Calculated properties

With DFT-r2SCAN, we obtain for BaPtO3 (barium platinate) [C2/m] a mean atoms-in-molecules (AIM) charge on Ba of 1.63 e, a mean atoms-in-molecules (AIM) charge on Pt of 1.48 e and a mean atoms-in-molecules (AIM) charge on O of -1.04 e.

Calculations on La3InSn6 [Cmmm] with DFT-r2SCAN yield a V_zz at the In nucleus of 7.96 ×10²¹ V/m², an asymmetry parameter η of the In EFG tensor of 0.02, a size of the In NMR quadrupolar coupling C_Q of 149 MHz and an In NQR frequency ν_NQR (highest line) of 24.8 MHz.

With r2SCAN+U, we obtain for Ca3Cr2O7 [Cmc2_1] a m_h* (∥ b) of 2.7 m_e and a hole effective mass along the c axis of 2.7 m_e.

With r2SCAN+rVV10 shifted to the HSE06 gap, we obtain for C8H3BrS3 [P21/c] a photon energy hν at the 1 per micron onset of direct absorption of 3.68 eV, a calculated absorption onset relative to the band gap of 0.00 eV, a photon energy hν at the 10 per micron onset of direct absorption of 3.79 eV, a direct-transition absorption coefficient α(589 nm) of 0.00 per μm and a maximum theoretical PV efficiency for a 0.5-micrometer-thick absorber (direct absorption only) of 0.6 %.

With DFT-r2SCAN, we obtain for YCu2Al5 [Immm] a ρ × λ (worst axis) of 20.4 ×10⁻¹⁶ Ω m².

Calculations on ZnMo2O7 [P21] with DFT-HSE06 yield a calculated energy gap of 4.83 eV.

With DFT-HSE06, we obtain for SrCo4O8 [C2/m] a calculated smallest direct gap of 2.50 eV.

With DFT-r2SCAN, we obtain for Ge2ON2 [Cc] a ΔE_f of -0.59 eV per atom.

Calculations on CeCoCd [Cmcm] with DFT-r2SCAN yield a closest Ce–Co contact distance of 2.63 Å and a closest Co–Cd contact distance of 2.69 Å.

With DFT-r2SCAN, we obtain for Pd9CuAl2 [P4/mmm] a ΔE_f of -0.42 eV per atom.

With DFT-r2SCAN, we obtain for TbAu2Si2 [I4/mmm] an unscreened plasma energy of the conduction electrons of 5.08 eV, a lowest plasmon energy of 15.40 eV, an interband threshold energy E_ib of 0.30 eV, a fraction of incident sunlight absorbed by an opaque specimen of 45 %, a visible transmittance T_vis at a film thickness of 10 nm of 25 % and a bandwidth of hyperbolic dispersion of 0.00 eV.

With DFT-r2SCAN, we obtain for K3Li2RhF9 [P-3m1] a mean atomic volume of 13.4 A^3/atom.

Calculations on TiFeSi2 [Pbam] with DFT-r2SCAN yield a closest Fe–Si contact distance of 2.28 Å and a closest Ti–Si contact distance of 2.57 Å.

Calculations on La3Se4 [I-43d] with r2SCAN+rVV10 yield a V_zz at the La nucleus of 4.45 ×10²¹ V/m², an asymmetry parameter η of the La EFG tensor of 0.00, a size of the La NMR quadrupolar coupling C_Q of 22.2 MHz, a La NQR frequency ν_NQR (highest line) of 4.75 MHz, a V_zz at the Se nucleus of 2.83 ×10²¹ V/m² and an asymmetry parameter η of the Se EFG tensor of 0.00.

Calculations on Ba3LaO4 [I4/mmm] with DFT-r2SCAN yield a free-carrier plasma frequency of 3.26 eV, a root-mean-square Fermi velocity of 5.90 ×10⁵ m/s, a ρ_0λ product of 27.6 ×10⁻¹⁶ Ω m², a minimum plasma energy ħω_p of 2.76 eV, a Drude plasma energy (maximum over directions) of 3.49 eV and a resistivity × MFP along the best axis of 24.6 ×10⁻¹⁶ Ω m².

With DFT-r2SCAN, we obtain for CuTa4Se8 [P6_3/mmc] a free-carrier plasma frequency of 2.03 eV, a root-mean-square Fermi velocity of 3.02 ×10⁵ m/s, a ρ_0λ product of 36.8 ×10⁻¹⁶ Ω m², a minimum plasma energy ħω_p of 0.85 eV, a Drude plasma energy (maximum over directions) of 2.41 eV and a resistivity × MFP along the best axis of 26.3 ×10⁻¹⁶ Ω m².

Experimentally, La3HfSb5 (P63/mcm) has a Debye temperature of 232 K (calorimetric, relaxation calorimetry). Calculations on La3HfSb5 [P6_3/mcm] with r2SCAN+rVV10 (remark: metallic, and in good metals electrons carry most of the heat) yield a Pugh's ductility index (B/G) of 1.75, a compressional wave velocity of 3.85 km/s, a v_t of 2.19 km/s, a Debye sound velocity v_D of 2.43 km/s, a θ_D of 238 K and a minimum lattice contribution to the thermal conductivity of 0.49 W m⁻¹ K⁻¹.

Calculations on YPdIn [P-62m] with DFT-r2SCAN yield a density of states at the Fermi level of 0.76 per eV per atom.

With r2SCAN+U, we obtain for Mn3Ti3Te2O16 [Cm] a T_CW of -47 K.

With DFT-r2SCAN, we obtain for Y3Sc3In2 [Pmmm] a smallest scandium–scandium separation d_min of 3.27 Å, a closest Y–Sc contact distance of 3.27 Å, a closest Y–In contact distance of 3.29 Å and a smallest yttrium–yttrium separation d_min of 3.35 Å.

With r2SCAN+U, we obtain for Rb2Mn(SO4)2·6H2O [P2_1/c] a Pugh's ductility index (B/G) of 2.67, a compressional wave velocity of 3.88 km/s, a v_t of 1.94 km/s, a Debye sound velocity v_D of 2.17 km/s, a θ_D of 289 K and a minimum lattice contribution to the thermal conductivity of 0.86 W m⁻¹ K⁻¹.

Calculations on Ba3CaPt2O9 [P-3m1] with DFT-r2SCAN yield a mean atomic volume of 14.2 A^3/atom.

With r2SCAN+U, we obtain for InMoF6 [Fm-3m] a dE_g/dP of 32.7 meV/GPa, a calculated volume deformation potential of the band gap a_V of -3.26 eV, a calculated change in the smallest direct energy gap per unit volumetric strain of -3.26 eV, a slope of ln(magnetic moment) vs. ln(volume) of 0.03 and a hydrostatic bulk modulus of 99.9 GPa.

Calculations on Ti13Ge3 [Pmm2] with DFT-r2SCAN yield a magnetization M of 0.03 μB/atom.

With r2SCAN+U shifted to the HSE06 gap, we obtain for Ni2V2O7 [C2/m] a n_∞ of 2.27, a high-frequency dielectric constant ε_∞ of 5.14, an index of refraction at 589 nm of 2.40, a birefringence Δn at long wavelengths of 0.085, a birefringence (λ = 589 nm) of 0.100 and a V-number of 12.

Calculations on ZrTi2Ga [P4/mmm] with DFT-r2SCAN yield a ρ × λ (worst axis) of 33.5 ×10⁻¹⁶ Ω m².

Calculations on Sr2PdPt4Sn3 [P-4m2] with DFT-r2SCAN yield a free-carrier plasma frequency of 4.28 eV, a root-mean-square Fermi velocity of 5.61 ×10⁵ m/s, a ρ_0λ product of 15.5 ×10⁻¹⁶ Ω m², a minimum plasma energy ħω_p of 3.40 eV, a Drude plasma energy (maximum over directions) of 4.66 eV and a resistivity × MFP along the best axis of 13.0 ×10⁻¹⁶ Ω m².

With DFT-r2SCAN, we obtain for CaZrPt [P4/nmm] (remark: metallic, and in good metals electrons carry most of the heat) a Pugh's ductility index (B/G) of 2.75, a compressional wave velocity of 3.88 km/s, a v_t of 1.92 km/s, a Debye sound velocity v_D of 2.16 km/s, a θ_D of 218 K and a minimum lattice contribution to the thermal conductivity of 0.49 W m⁻¹ K⁻¹.

Calculations on C14H14CoN2O4 [P-1] with r2SCAN+rVV10 yield a modulus of rigidity of 8.7 GPa, an E of 22.8 GPa, a Poisson's coefficient ν of 0.31, a theoretical density of 1.68 g/cm^3, a hydrostatic bulk modulus of 14.2 GPa and a universal anisotropy factor A_U of 17.

Calculations on AuRhSe2 [R-3m] with DFT-r2SCAN yield a Pugh's ductility index (B/G) of 3.48, a compressional wave velocity of 3.89 km/s, a v_t of 1.77 km/s, a Debye sound velocity v_D of 2.00 km/s, a θ_D of 213 K and a minimum lattice contribution to the thermal conductivity of 0.53 W m⁻¹ K⁻¹.

With DFT-r2SCAN, we obtain for Sr2GaGe [Amm2] a germanium 4p occupation number per atom of 3.7 and an occupied Ge 4p band center relative to the Fermi level of -1.67 eV.

Calculations on YCoH4 [Cmcm] with DFT-HSE06 yield a calculated smallest direct gap of 1.60 eV.